Calculated properties

formula  symmetry  theory  remark  result  observed
CuIn2Se3I  P1  DFT-HSE06  -  computed smallest direct band-gap energy E_g,dir 1.55 eV  -
demicheleite-(Cl) (bismuth sulfochloride)  -  DFT-HSE06  -  computed smallest direct band-gap energy E_g,dir 2.61 eV  band gap = 1.89 eV (SbSI type)
Cs2O5Os  Pnma  DFT-PBEsol  -  computed smallest direct band-gap energy E_g,dir 0.69 eV  -
AsCsSr  P4/nmm  DFT-HSE06  -  computed smallest direct band-gap energy E_g,dir 1.79 eV; mass per unit volume 3.92 g/cm3; formation energy with respect to competing phases -79 meV/atom  -
HgN2S2Th2  P42/nmc  DFT-HSE06  -  computed smallest direct band-gap energy E_g,dir 1.98 eV; mass per unit volume 8.71 g/cm3; formation energy with respect to competing phases 124 meV/atom  -
chalcopyrite-type CuN2P  -  DFT-HSE06  -  computed smallest direct band-gap energy E_g,dir 3.66 eV  -
lithium difluorophosphate  C2/m  DFT-HSE06  -  computed smallest direct band-gap energy E_g,dir 7.65 eV  -
O2SrTl2  R-3m  DFT-HSE06  -  computed smallest direct band-gap energy E_g,dir 2.67 eV; mass per unit volume 8.11 g/cm3  -
Sb2TeCl  R-3m  r2SCAN+rVV10  -  computed smallest direct band-gap energy E_g,dir 0.06 eV  -
Ho2O6TiZn  P21/c  DFT-HSE06  4f levels left out  computed smallest direct band-gap energy E_g,dir 4.83 eV  -
Br5KSn2  I4/mcm  r2SCAN+rVV10  -  computed smallest direct band-gap energy E_g,dir 2.66 eV  -
PbF2  P-3m1  DFT-HSE06  -  computed smallest direct band-gap energy E_g,dir 4.27 eV  PbF2 (cubic, Fm-3m): band gap = 5.0 eV
H6RuSrZn  F-43m  DFT-HSE06  -  computed smallest direct band-gap energy E_g,dir 3.79 eV  -
CdSe4ThTl2  P2/m  DFT-HSE06  -  computed smallest direct band-gap energy E_g,dir 1.70 eV  -
beta-hafnium nitride iodide  -  DFT-HSE06  -  computed smallest direct band-gap energy E_g,dir 2.97 eV  -
BeLiSb  F-43m  DFT-HSE06  -  computed smallest direct band-gap energy E_g,dir 2.63 eV  -
BrI4Nb  Pmmn  DFT-HSE06  -  computed smallest direct band-gap energy E_g,dir 1.90 eV  -
monoclinic rubidium tantalate  -  DFT-HSE06  -  computed smallest direct band-gap energy E_g,dir 5.27 eV  -
delafossite copper indium oxide  -  DFT-HSE06  -  computed smallest direct band-gap energy E_g,dir 2.68 eV  -
ClIRb  I4/mmm  DFT-HSE06  -  computed smallest direct band-gap energy E_g,dir 2.94 eV  -
CdI4In2  I-42m  DFT-HSE06  -  computed smallest direct band-gap energy E_g,dir 1.14 eV  -
antimony trioxide  Fd-3m  DFT-HSE06  -  computed smallest direct band-gap energy E_g,dir 4.51 eV  Sb2O3 (Pccn): band gap = 3.32 eV (powder, UV-Vis diffuse reflectance)
ordered LiSn0.5Ge0.5S2  I-42m  DFT-HSE06  -  computed smallest direct band-gap energy E_g,dir 2.46 eV  -
KNi2Te3  R-3m  DFT-HSE06  -  computed smallest direct band-gap energy E_g,dir 0.42 eV  -
KPZn  P-6m2  DFT-HSE06  -  computed smallest direct band-gap energy E_g,dir 1.75 eV  -
CaTiO3  P4/mbm  DFT-HSE06  -  computed smallest direct band-gap energy E_g,dir 3.68 eV  CaTiO3 (orthorhombic perovskite, Pnma): smallest direct gap = 3.5 eV (Gamma-Gamma, approximate)
Mg5Zn3Ta4O18  P3  DFT-HSE06  -  computed smallest direct band-gap energy E_g,dir 5.53 eV  -
Cs4LuO8Sc3  P1  DFT-r2SCAN  -  computed smallest direct band-gap energy E_g,dir 4.16 eV  -
AlNaS4Sn  I-4  DFT (LDA)  -  computed smallest direct band-gap energy E_g,dir 2.19 eV  -
Sr2CaICl5  Pca21  DFT-HSE06  -  computed smallest direct band-gap energy E_g,dir 5.18 eV  -
Cl6Li2Te  P-31m  DFT-HSE06  -  computed smallest direct band-gap energy E_g,dir 3.43 eV  -
ErBO3  R-3c  DFT-HSE06  4f levels left out  computed smallest direct band-gap energy E_g,dir 7.47 eV  -